{"formula": "orthorhombic Ni2AlSi3", "sg": "C2221", "xc": "SevenNet-l3i5 (machine-learned potential)", "mean atomic volume [Å³ per atom]": 13.3}
{"formula": "Zr2N2S", "sg": "P-3m1", "xc": "GGA-PBEsol", "mean atomic volume [Å³ per atom]": 14.2, "experiment": "volume 14.43 Å³/atom (diffraction)"}
{"formula": "monoclinic Rb6Li2Ag4BiSb3", "sg": "Cm", "xc": "MACE-MPA-0 (machine-learned potential)", "remark": "doubtful: it relaxed to a cell whose proportions differ from the given one's by over 8%", "mean atomic volume [Å³ per atom]": 36.1}
{"formula": "tetragonal CeCu2Si2", "sg": "I4/mmm", "xc": "MACE-MPA-0 (machine-learned potential)", "mean atomic volume [Å³ per atom]": 16.5, "experiment": "volume 16.59 Å³/atom (198 K, diffraction)"}
{"formula": "orthorhombic Ca2VO4", "sg": "Pbam", "xc": "PET-OMat-S (machine-learned potential)", "mean atomic volume [Å³ per atom]": 12.3}
{"formula": "triclinic PtPd2Ge4", "sg": "P-1", "xc": "PET-OMat-S (machine-learned potential)", "mean atomic volume [Å³ per atom]": 17.6}
{"formula": "trigonal Ca6Pt2Au", "sg": "P-31m", "xc": "PET-MAD-S 1.6 (machine-learned potential)", "mean atomic volume [Å³ per atom]": 32.7}
{"formula": "Ba2SrZn3O6", "sg": "C2", "xc": "rigid-ion Morse (force field)", "mean atomic volume [Å³ per atom]": 16.4}
{"formula": "n = 2 Ruddlesden–Popper Sr3Ti2O7", "xc": "rigid-ion Morse (force field)", "mean atomic volume [Å³ per atom]": 13.1, "experiment": "volume 12.92 Å³/atom (diffraction)"}
{"formula": "orthorhombic Co5Al3", "sg": "Cmmm", "xc": "SevenNet-0 (machine-learned potential)", "mean atomic volume [Å³ per atom]": 11.5}
{"formula": "Mg2CdZnSe4", "sg": "P3m1", "xc": "HSE", "mean atomic volume [Å³ per atom]": 26.2}
{"formula": "rhombohedral CdAlSbSe", "sg": "R3m", "xc": "HSE", "mean atomic volume [Å³ per atom]": 29.0}
{"formula": "monoclinic AlGaTe2", "sg": "Cm", "xc": "DFT-LDA", "mean atomic volume [Å³ per atom]": 29.7}
{"formula": "orthorhombic Pd2P", "sg": "Cmc21", "xc": "r²SCAN", "mean atomic volume [Å³ per atom]": 14.7}
{"formula": "KNaBeGeCl6", "sg": "R3", "xc": "MACE-MPA-0 (machine-learned potential)", "mean atomic volume [Å³ per atom]": 29.9}
{"formula": "tetragonal Mg2CdHgTe4", "sg": "I-4", "xc": "GGA-PBEsol", "mean atomic volume [Å³ per atom]": 33.9}
{"formula": "monoclinic Cu2GeSe3", "sg": "Cc", "xc": "r2SCAN+D3(BJ)-ATM", "mean atomic volume [Å³ per atom]": 21.3, "experiment": "volume 21.48 Å³/atom (293 K, diffraction)"}
{"formula": "tetragonal Ba4SbTe2Cl", "sg": "I4/mmm", "xc": "r2SCAN+D3(BJ)-ATM", "mean atomic volume [Å³ per atom]": 41.9}
{"formula": "orthorhombic MgCu2SiTe4", "sg": "Pmn21", "xc": "HSE", "mean atomic volume [Å³ per atom]": 28.0}
{"formula": "tetragonal Nb2Ir6Al3Si", "sg": "I4mm", "xc": "GAM", "mean atomic volume [Å³ per atom]": 14.1}
{"formula": "Zn3S2Te", "sg": "Imm2", "xc": "r²SCAN", "mean atomic volume [Å³ per atom]": 22.3}
{"formula": "orthorhombic MgZnW2N4", "sg": "Imm2", "xc": "r²SCAN", "mean atomic volume [Å³ per atom]": 9.8}
{"formula": "AlInV2O8", "sg": "C2/m", "xc": "GGA-PBEsol", "mean atomic volume [Å³ per atom]": 12.1}
{"formula": "tetragonal Co2IrPdSi2", "sg": "P-4m2", "xc": "MACE-MPA-0 (machine-learned potential)", "mean atomic volume [Å³ per atom]": 13.8}
{"formula": "tetragonal Fe2PtPdNi2", "sg": "P4/mmm", "xc": "GGA-PBEsol", "mean atomic volume [Å³ per atom]": 12.4}
{"formula": "tetragonal Cu2STe", "sg": "I-42d", "xc": "GGA-PBEsol", "mean atomic volume [Å³ per atom]": 20.2}
{"formula": "monoclinic La4BiAs2Te", "sg": "P2/m", "xc": "HSE", "mean atomic volume [Å³ per atom]": 32.1}
{"formula": "tetragonal SnHg3S4", "sg": "I-42m", "xc": "DFT-LDA", "mean atomic volume [Å³ per atom]": 26.6}
{"formula": "tetragonal HfTiInAl", "sg": "I4/mmm", "xc": "HISS", "mean atomic volume [Å³ per atom]": 18.8}
{"formula": "orthorhombic SrPtO3", "sg": "Cmcm", "xc": "r²SCAN", "mean atomic volume [Å³ per atom]": 12.5}
{"formula": "rhombohedral Cs4BeAs2", "sg": "R-3m", "xc": "GGA-PBEsol", "mean atomic volume [Å³ per atom]": 41.4}
{"formula": "La2VAsO8", "sg": "I-4m2", "xc": "PBEsol+U", "mean atomic volume [Å³ per atom]": 15.1}